DFT results

## ZrRu (space group R-3m)
PET-OMAD-S (machine-learned potential) results
volume: 16.8 Å³/atom
measured: ZrRu (Pm-3m): volume 17.16 Å³/atom (diffraction)